Simulation summary

crystal, space group, system, expt., functional, average volume per atom [Å3/atom]
Cd3SeTe2, C2, -1.5% biaxial strain in the (001) plane, -, PET-OMAD-S (machine-learned potential), 28.1
Ca1 P2 Zn2, #164, -0.75% biaxial strain in the (11-20) plane, unstrained Ca1 P2 Zn2 (P-3m1): volume = 19.31 Å³/atom (diffraction), PET-OMAD-S+D3(BJ) (machine-learned potential), 17.5
In2AsSb, P-4m2, -, -, SevenNet-l3i5 (machine-learned potential), 33.0
Ag1 Au1 Sn1, #139, -1.5% uniaxial strain along [110], -, MACE-MPA-0 (machine-learned potential), 21.1
Hf1 O4 Zr1, #65, -, -, DFT (PBE), 12.8
Mo3 Nb1 S6 Se2, #6, -, -, PBE+D3(BJ), 18.2
La3CoAl2O9, P4/mmm, -, -, MACE-MPA-0 (machine-learned potential), 11.3
NiVAsO6, Cc, -, -, SevenNet-l3i5 (machine-learned potential), 13.5
Al1 Pt2, #139, -, -, DFT (PBEsol), 14.5
La1 Ni1 O4 Sc1, #107, -, -, MACE-MPA-0 (machine-learned potential), 12.3
Al1 C2 Cd1 Zr4, #187, -, -, DFT (PBE), 18.0
IrCuAl2, P4mm, -, -, r2SCAN meta-GGA, 13.7